DFT results

## Ni2Al (Cmc2_1, no. 36), at 10 GPa
HISS results
lowest optical phonon at the zone centre (negative if imaginary): 91.90 cm⁻¹

## BaSe3 (P-42_1m, no. 113), at 1.5 GPa
r2SCAN results
lowest optical phonon at the zone centre (negative if imaginary): 63.86 cm⁻¹
mean lattice thermal conductivity at 300 K: 1.437 W/(m K)
lattice thermal conductivity across the c axis at 300 K: 1.450 W/(m K)
lattice thermal conductivity along the c axis at 300 K: 1.411 W/(m K)
mean lattice thermal conductivity at 300 K with a single isotope of each element: 1.448 W/(m K)
measured: BaSe3 (P-421m) at ambient pressure: thermal conductivity 1.07 W/(m K) (polycrystal, 295 K, total thermal conductivity of a semiconductor)

## beta-TeO3
PBEsol results
lowest optical phonon at the zone centre (negative if imaginary): 197.7 cm⁻¹
mean lattice thermal conductivity at 300 K: 49.06 W/(m K)
lattice thermal conductivity across the c axis at 300 K: 42.16 W/(m K)
lattice thermal conductivity along the c axis at 300 K: 62.86 W/(m K)
mean lattice thermal conductivity at 300 K with a single isotope of each element: 50.74 W/(m K)

## AlGa3S6 (P1, no. 1)
HSE06 results
lowest optical phonon at the zone centre (negative if imaginary): 77.66 cm⁻¹

## wolframite-type ScTaO4, +1.5% biaxial strain in the (010) plane
PBEsol results
lowest optical phonon at the zone centre (negative if imaginary): 109.7 cm⁻¹

## K2SrSnTe4 (I-42m, no. 121), +0.75% uniaxial strain along [100]
r2SCAN results
lowest optical phonon at the zone centre (negative if imaginary): 49.35 cm⁻¹
mean electronic relative permittivity: 5.892
long-wavelength refractive index (mean over directions): 2.427

## Ag2SnGeBr6 (R3)
HSE06 results
lowest optical phonon at the zone centre (negative if imaginary): 18.84 cm⁻¹

## AgHg2GaTe4 (I-42m, no. 121)
PBEsol results
lowest optical phonon at the zone centre (negative if imaginary): 24.91 cm⁻¹

## CTe2 (Pa-3, no. 205)
LDA results
lowest optical phonon at the zone centre (negative if imaginary): 19.06 cm⁻¹

## AgNiGaAl (P4mm, no. 99)
SevenNet-l3i5 (machine-learned potential) results
lowest optical phonon at the zone centre (negative if imaginary): 46.22 cm⁻¹

## Rh3Si (P4/mmm, no. 123)
HSE06 results
remark: doubtful
lowest optical phonon at the zone centre (negative if imaginary): 115.0 cm⁻¹

## Zr6PtSb2 (P-62m, no. 189), +3.6% biaxial strain in the (11-20) plane, other dimensions held
SevenNet-l3i5 (machine-learned potential) results
lowest optical phonon at the zone centre (negative if imaginary): 53.58 cm⁻¹

## CaMgAsH (P4/nmm, no. 129)
r2SCAN results
lowest optical phonon at the zone centre (negative if imaginary): 80.86 cm⁻¹

## Cd4ZnTe5 (I-4m2, no. 119)
HSE06 results
lowest optical phonon at the zone centre (negative if imaginary): 31.59 cm⁻¹

## Hg3Zn2Se5 (R3m, no. 160)
r2SCAN results
lowest optical phonon at the zone centre (negative if imaginary): 16.24 cm⁻¹

## NiCu2 (P-3m1, no. 164), +1.5% uniaxial strain along [11-20]
MEAM (force field) results
lowest optical phonon at the zone centre (negative if imaginary): 101.4 cm⁻¹